We ran optB88-vdW on gamma-TiCu (P4/nmm) (+3% biaxial strain in the (110) plane, other dimensions held) and found that its electronic density of states near the Fermi level (within about 0.2 eV) is 0.655 states/eV per atom, its average v_F is 3.667 10⁵ m/s, its strain energy per atom is 22.39 meV per atom and its ⟨σ_∥⟩ (tension positive) is 8.038 GPa.
When Pt₂GeO₆ (C2/m) is calculated with r²SCAN+rVV10, the atomic volume is 11.4 A^3/atom.
When K₂LiYI₆ (R3) is calculated with HSE, the calculated direct gap E_g,dir is 4.386 eV.
In the lab, unstrained WO3 (P4/ncc) shows a volume of 13.74 Å³/atom (diffraction). When tetragonal WO3 (P4/ncc) (-3% uniaxial strain along [110]) is calculated with AM05, the atomic volume is 13.1 A^3/atom.
We ran mBJ on Rb₂TlPO₄ (I4̄2m) and found that its electron effective mass m* is 2.50 m₀.
When CsZnGaF₆ (P312) is calculated with SevenNet-l3i5 (machine-learned potential), the incompressibility is 34 GPa.
We ran rSCAN on hexagonal hafnium diboride ([11̄00] axis strained uniaxially by +2%) and found that its electronic density of states near the Fermi level (within about 0.2 eV) is 0.094 states/eV per atom, its strain energy per atom is 6.943 meV per atom and its uniaxial normal stress (compression negative) is 11.08 GPa.
We ran GGA-PBEsol on MgZn₅S₃Te₃ (P3m1) and found that its enthalpy of formation is -0.59 eV/atom.